Task: estimate the GGA-PBE result for rutile titanium(IV) oxide(100) surface (thickness t = 7.0 Å).
Answer: ionization potential (IP) 7.76 eV
Measurements on TiO2 (P42/mnm) find an ionisation energy of 7.67 eV (single crystal, (110) face, UPS work function plus XPS valence-band edge).

Q: What does r²SCAN give for antifluorite dipotassium monoxide(110) surface (thickness t = 9.0 Å)?
A: The ionization potential (IP) is 2.47 eV.

Q: What does rev-vdW-DF2 give for a 2D sheet of GeSb₂Se₄ (remark: doubtful)?
A: The ionization potential (IP) is 5.01 eV.

Q: What does WC give for Cu₄TiS₄(001) surface [I4̄2m] (thickness t = 15.7 Å)?
A: The ionization potential (IP) is 5.78 eV.

Task: estimate the HSE06@PBE result for a sheet of 2H-SnS2 [P-3m1] (1 layer).
Answer: ionization potential (IP) 7.32 eV
In the lab, SnS2 (P-3m1) shows an ionisation energy of 6.44 eV (single crystal, 300 K, slight surface contamination, possible band bending, XPS).

Q: What does GGA-PBE give for Cu₂CdTiS₄(100) surface [I4̄2m] (thickness t = 13.6 Å)?
A: The ionization potential (IP) is 6.22 eV.

Task: estimate the HSE06@PBE result for sphalerite zinc telluride(110) surface (thickness t = 6.4 Å).
Answer: ionization potential (IP) 5.69 eV
In the lab, it shows an ionisation energy of 5.75 eV ((110) face).

Task: estimate the PBE0@PBE result for yttrium orthoniobate(100) surface [P2₁] (thickness t = 10.4 Å).
Answer: ionization potential (IP) 8.36 eV

Task: estimate the GGA-PBE result for the (001) surface of Na3PS4 [I-43m] (17.3 Å film).
Answer: ionization potential (IP) 5.72 eV

Q: What does GGA-PBEsol give for ordered In₀.₂₅Al₀.₇₅N(112̄0) surface [P3m1] (thickness t = 4.8 Å)?
A: The ionization potential (IP) is 5.28 eV.

Q: What does PBE+U give for InCu₃O₂(0001) surface [R3̄m] (thickness t = 6.5 Å)?
A: The ionization potential (IP) is 4.83 eV.

Q: What does LDA give for a 2D sheet of HfSnSe₄ [C2/m] (1 layer thick)?
A: The ionization potential (IP) is 5.96 eV.

Q: What does rSCAN give for GaAlNP(112̄0) surface [P3m1] (thickness t = 7.1 Å)?
A: The ionization potential (IP) is 5.67 eV.

Task: estimate the HSEsol result for a sheet of BiSb3Te6 [Pm] (2 layers).
Answer: ionization potential (IP) 4.98 eV

Q: What does HSE give for ordered Sc₀.₅Ga₀.₅N(112̄0) surface [P3m1] (thickness t = 8.4 Å)?
A: The ionization potential (IP) is 4.95 eV.

Q: What does HSEsol give for a sheet of TiAsCl (remark: doubtful)?
A: The ionization potential (IP) is 5.39 eV.